Calculated properties

GGA-PBE run on diamond-cubic germanium (space group Fd-3m) finished: cell volume per atom = 24.0 A^3/atom [experimental value: volume = 22.63 Å³/atom (diffraction)]
r²SCAN run on Lu2ScAlO6 (space group I4/m) finished: formation energy from the elements = -3.58 eV per atom
PET-MAD-S 1.6 (machine-learned potential) run on Nb3WSi2 (space group C2) finished: formation energy from the elements = -0.51 eV per atom
r²SCAN run on IrNi3Ge2Si2 (space group Pm) finished: density of states within about 0.2 eV of the Fermi energy = 0.268 states/eV per atom
WC run on VMoO5 (vanadyl molybdate) (space group I4mm) finished: calculated band gap E_g = 0.00 eV [experimental value: VMoO5 (P4/n): optical gap = 0.9 eV (direct allowed plot, lower of two edges, photoacoustic spectroscopy)]
PET-OMat-S (machine-learned potential) run on pyrophanite (manganese metatitanate), -3% biaxial strain in the (0001) plane finished: strain energy per atom = 22.66 meV/atom, half-trace of the in-plane stress tensor (compression negative) = -10.97 GPa
MACE-MPA-0 (machine-learned potential) run on ordered MgS0.5Se0.5 (space group P3m1) finished: polycrystalline shear modulus in the Voigt-Reuss-Hill approximation = 16.84 GPa, Young's modulus E in the Hill approximation = 45.32 GPa, stiffness matrix element C11 = 74.78 GPa, stiffness matrix element C12 = 45.15 GPa, stiffness matrix element C13 = 33.52 GPa, stiffness matrix element C33 = 68.62 GPa
GGA-PBEsol run on WCu (space group P4/nmm), on the lattice of TiCu finished: density of states within about 0.2 eV of the Fermi energy = 0.689 states/eV per atom, mean Fermi speed = 3.520 10⁵ m/s
GGA-PBEsol run on La2FeAlO6 (space group R-3), +0.5% biaxial strain in the (0001) plane finished: a = 5.390 Å, unit-cell parameter c = 12.95 Å, theoretical density = 6.982 g/cm^3, average nearest-neighbor distance ⟨d_NN⟩ = 2.011 Å, minimum first-shell coordination distance d_min of La = 2.468 Å, maximum distance from La to its first-shell neighbors = 2.468 Å
PET-OMat-S (machine-learned potential) run on NaTiNBr (space group R3m) finished: bulk modulus B = 67 GPa
optB88-vdW run on hcp gold finished: cell volume per atom = 18.0 A^3/atom [experimental value: volume = 17.77 Å³/atom (diffraction)]
GGA-PBEsol run on WRu2Co (space group P4/mmm) finished: density of states within about 0.2 eV of the Fermi energy = 0.827 states/eV per atom, mean Fermi speed = 3.994 10⁵ m/s
GGA-PBEsol run on ordered Sn0.5Ge0.25Si0.25O2 (space group I-4), +0.8% biaxial strain in the (110) plane finished: ε_⊥ (normal to the (110) plane) = -0.768 %
HSE06@PBE run on ordered PbHf0.5Zr0.5O3 (space group P4/mmm) (remark: doubtful: the step to a band edge, which was taken from another method's bands, may not hold here) finished: calculated band gap E_g = 3.51 eV
PET-OMat-S (machine-learned potential) run on ordered Al0.25In0.75As (space group P-43m), on the lattice of AlGa3As4 finished: lowest zone-center optical phonon frequency (negative if imaginary) = -41.66 1/cm
GGA-PBE run on m-hafnium(IV) oxide, -1.5% biaxial strain in the (010) plane finished: calculated direct gap E_g,dir = 4.142 eV [experimental value: unstrained HfO2 (monoclinic, P21/c): smallest direct gap = 5.61 eV (powder, 300 K, diffuse reflectance)]